Simulation summary

monoclinic Au₆ScZr₂ [No. 12], (100) facet, 4.3 Å thick
functional: r2SCAN+SOC
work function: 3.59 eV

tetragonal AuCa₃Pd₂ [No. 123], (110) facet, 9.9 Å thick
functional: r2SCAN+SOC
work function: 2.95 eV

Nb2NiGe2 [C2/m], (100) surface, 4.3 Å film
functional: DFT (PBEsol)
work function: 4.34 eV

tetragonal Ga₄LaTi₂ [No. 139], (101) facet, 12.7 Å thick
functional: DFT-LDA
work function: 4.53 eV

tetragonal BCPdY [No. 129], (100) facet, 11.1 Å thick
functional: BEEF-vdW
work function: 3.89 eV

Mn3Ni2 [P4/mmm], (110) surface, 7.8 Å film
functional: DFT (r2SCAN)
work function: 4.37 eV

tetragonal CuInSn₂ [No. 123], (110) facet, 6.8 Å thick
functional: HSEsol
work function: 4.32 eV

Ti6Sn2O [Fm-3m], (111) surface, 4.8 Å film
functional: DFT (PBEsol)
work function: 4.40 eV

Al₄GePt, (101) slab, slab thickness of about 14 Å, indexed in the ordered cell, Al atoms nearest the surface replaced with Ga
functional: DFT (PBEsol)
work function: 4.18 eV

tetragonal AlGaPd [No. 107], (100) facet, 6.7 Å thick
functional: HISS
work function: 4.74 eV

trigonal Ag₃Mg₄Rh₂ [No. 164], (101̄0) facet, 11.5 Å thick
functional: DFT-LDA
work function: 3.96 eV

orthorhombic Ge₃La₃Pd [No. 44], (100) facet, 10.6 Å thick
functional: DFT (PBEsol)
work function: 3.12 eV

hexagonal N₂S₂SiV₂ [No. 187], (112̄0) facet, 4.5 Å thick
functional: DFT (r2SCAN)
work function: 5.92 eV

monoclinic N₃Ti₂V [No. 11], (010) facet, 7.4 Å thick
functional: DFT (PBEsol)
work function: 3.43 eV

cubic LaPt [No. 225], (110) facet, 16.8 Å thick
functional: DFT (r2SCAN)
work function: 3.08 eV

monoclinic Fe₅O₈ [No. 12], (110) facet, 9.5 Å thick
functional: DFT (PBEsol)
work function: 5.58 eV

tetragonal N₅NbY₄ [No. 79], (110) facet, 15.8 Å thick
functional: DFT (r2SCAN)
work function: 2.43 eV

orthorhombic Ag₅MgPd₆ [No. 65], (010) facet, 12.0 Å thick
functional: MS0
work function: 4.68 eV

Bi₂MgTe₄, Pb_Bi in a sheet, 1 in every 8 substituted
functional: DFT (r2SCAN)
remark: doubtful
work function: 5.43 eV

Y3CuO [Cmcm], (100) surface, 5.3 Å film
functional: hybrid DFT (HSE06)
work function: 2.74 eV

tetragonal Mg₂ScZn [No. 139], (100) facet, 9.0 Å thick
functional: DFT (PBEsol)
work function: 3.69 eV

orthorhombic BiCaRh [No. 62], (010) facet, 9.3 Å thick
functional: rev-vdW-DF2
work function: 3.65 eV

tetragonal RhRuZr₄ [No. 123], (101) facet, 12.5 Å thick
functional: optB88-vdW
work function: 3.33 eV

tetragonal Cr₂Hf₃N₅ [No. 139], (001) facet, 10.9 Å thick
functional: DFT (r2SCAN)
work function: 2.07 eV

tetragonal Ru₅Sc₄W [No. 123], (110) facet, 4.4 Å thick
functional: DFT (PBEsol)
work function: 3.96 eV

trigonal Hf₂S [No. 164], (112̄0) facet, 8.5 Å thick
functional: r2SCAN+SOC
work function: 3.30 eV

hexagonal Te₂Ti [No. 186], nanosheet, 2-layer
functional: r2SCAN+D3(BJ)
remark: doubtful: the result may have an error that comes from the set-up or the analysis
work function: 4.96 eV
expt.: Te2Ti (1T-CdI2 type, P-3m1): work function = 5.5 eV ((001) face, very-low-energy electron diffraction)

rhombohedral AsCTi₂ [No. 166], (112̄0) facet, 9.5 Å thick
functional: DFT (r2SCAN)
work function: 4.28 eV

TaNb2As [I-4], (110) surface, 14.5 Å film
functional: DFT (r2SCAN)
work function: 3.72 eV

Sb₂Sc₃Te, (010) slab, ~12 Å slab cut parallel to {110} of the cubic parent structure, with Nb occupying the outermost Sb sites
functional: optB88-vdW
work function: 3.79 eV

tetragonal Mg₂Ru₂Sn [No. 127], (100) facet, 13.2 Å thick
functional: hybrid DFT (HSE06)
work function: 3.92 eV

tetragonal SbScTe [No. 139], (100) facet, 10.3 Å thick
functional: WC
remark: doubtful
work function: 4.54 eV